Simulation summary

Q: What does r2SCANh, of the electrons alone, at long wavelengths give for CaGe$_{2}$O$_{5}$ (Pbam, No. 55)?
A: The birefringence is 0.090 and the refractive index is 1.870.

Task: estimate the r2SCAN+U result for O$_{3}$PbV (Pnma, No. 62).
Answer: volume 16.1 Å³ per atom
Experimentally, O3PbV (P4mm) has a volume of 13.49 Å³/atom (293 K, diffraction).

Q: What does DFT (PBEsol) give for AsLiPd$_{2}$ (Fm$\bar{3}$m, No. 225)?
A: The volume is 13.8 Å³ per atom.

Q: What does r2SCAN meta-GGA give for fcc scandium(III) hydride?
A: The root-mean-square Fermi velocity is 2.93 10⁵ m/s, the plasma frequency along a is 2.65 eV, the plasma frequency along b is 2.65 eV and the plasma frequency along c is 2.65 eV.

Q: What does HSE06 hybrid DFT give for manganese(II) hexacyanoruthenate(II) (P$\bar{3}$1m, No. 162)?
A: The calculated band gap is 4.54 eV.

Q: What does HSE06 hybrid DFT give for Ra4Ba4PtHf7O24 (P-3m1)?
A: The calculated band gap is 4.48 eV.

Task: estimate the r2SCAN+U result for NiO$_{3}$Pd (C2/m, No. 12).
Answer: shear modulus 61 GPa and Young's modulus 155 GPa

Task: estimate the r2SCAN+rVV10 result for BeCdTe$_{2}$ (I$\bar{4}$2d, No. 122).
Answer: bulk modulus 51 GPa

Q: What does r2SCAN meta-GGA give for Ca$_{2}$F$_{3}$LaO$_{4}$ (Cmcm, No. 63)?
A: The volume is 13.4 Å³ per atom.

Q: What does r2SCAN meta-GGA give for Al$_{2}$CaMg$_{3}$Na$_{2}$S$_{8}$ (P1, No. 1) (remark: without LO-TO splitting)?
A: The top optical phonon is 462 cm⁻¹.

Q: What does HSE06 hybrid DFT give for K6NaCaSc(CN2)6 (R3m) (temperature: 300)?
A: The lattice thermal conductivity along c at 300 K by the Boltzmann equation in HSE06 is 0.67 W/(m K).

Q: What does HSE06 hybrid DFT give for Na5Cu7O6 (Immm) (temperature: 300)?
A: The lattice thermal conductivity along c at 300 K by the Boltzmann equation in HSE06 is 1.90 W/(m K).

Task: estimate the r2SCAN meta-GGA result for PtS-type platinous oxide.
Answer: density 13.61 g/cm³, energy above competing phases 106 meV/atom, cohesive energy 4.66 eV/atom and states at Fermi level 0.12 per eV per atom
In experiments on it, the density is 14.1 g/cm³.

Q: What does rev-vdW-DF2 give for Tl2(HF2)F (Immm)?
A: The net moment is 0.00 μB per atom.

Task: estimate the r2SCAN+U result for AlB$_{2}$CoO$_{6}$ (P2/c, No. 13).
Answer: net moment 0.00 μB per atom

Q: What does r2SCAN+rVV10 give for Ga$_{2}$Ta$_{3}$ (P4/mbm, No. 127)?
A: The energy of formation is -0.37 eV per atom.